DFT results

crystal	symmetry	system	theory	remark	result	lab value
TaVO5	I4mm	-	AM05	-	atomic volume 17.1 Å^3/atom	TaVO5 (Pnma): volume 16.19 Å³/atom (diffraction)
Pt$_{3}$Zn$_{3}$As$_{2}$	Pmm2	-	PET-OMat-S (machine-learned potential)	-	lowest zone-center optical phonon frequency (negative if imaginary) -60.46 cm-1	-
AlB$_{7}$N$_{8}$	Cm	-	HSE06@PBE	-	calculated minimum direct band gap 3.742 eV	-
HfO2	P42/nmc	-1.2% biaxial strain in the (001) plane	DFT-PBEsol	-	calculated band-gap energy 4.55 eV	unstrained HfO2 (amorphous): band gap 5.7 eV (electron energy loss spectroscopy)
PbNb$_{2}$O$_{6}$	R3	+0.5% (0001) biaxial strain	GLLB-SC	doubtful	directionally averaged hole effective mass (harmonic mean) 2.757 mₑ	-
ordered Hf$_{0.5}$Zr$_{0.25}$Ti$_{0.25}$O$_{2}$	P-42m	-	DFT-PBE	-	a 5.087 Å; c lattice constant 5.090 Å; D$_{calc}$ 7.867 g/cm3; ⟨d$_{NN}$⟩ 2.007 Å	-
Au$_{2}$AlSn	P-6m2	-	WC	-	density of states within about 0.2 eV of the Fermi energy 0.283 states/eV per atom; mean Fermi velocity ⟨v$_{F}$⟩ 10.76 10⁵ m/s	-
Cd$_{5}$ZnTe$_{6}$	P3m1	+2.25% (11-20) biaxial strain	DFT (LDA)	-	lattice strain perpendicular to the (11-20) planes -2.100 %	-
W2SSe3	-	sheet, +1% uniaxial strain in its plane, at right angles to a shortest lattice vector	DFT-PBEsol	doubtful	E$_{vac}$ − E$_{CBM}$ 3.55 eV	-
VMoN$_{2}$	R-3m	-	DFT-PBE	-	density of states within about 0.2 eV of the Fermi energy 0.809 states/eV per atom; mean Fermi velocity ⟨v$_{F}$⟩ 4.081 10⁵ m/s	-
GaAl2P3	I-4m2	on the lattice of GaAl2As3	DFT-PBE	-	CBM effective mass 0.12 mₑ	-
ordered W$_{0.25}$Mo$_{0.75}$S$_{1.5}$Se$_{0.5}$	Cm	+4.5% (100) biaxial strain	PBE+D3(BJ)	doubtful: the gap is so narrow that the bands may be inverted	directionally averaged hole effective mass (harmonic mean) 0.611 mₑ	-
Li$_{6}$CaCl$_{8}$	Fm-3m	-	DFT (LDA)	-	CBM effective mass 1.23 mₑ	-
ordered Hf$_{0.5}$Zr$_{0.5}$N	P-6m2	-	revPBE	-	density of states within about 0.2 eV of the Fermi energy 0.270 states/eV per atom	-
Ta$_{5}$V$_{5}$N$_{12}$	P321	-	r²SCAN+rVV10	doubtful: it includes the strain energy of another functional's geometry	E$_{form}$ -1.31 eV/atom	-
ordered In$_{0.75}$Al$_{0.25}$S	I-42m	-	DFT (LDA)	-	atomic volume 22.5 Å^3/atom	-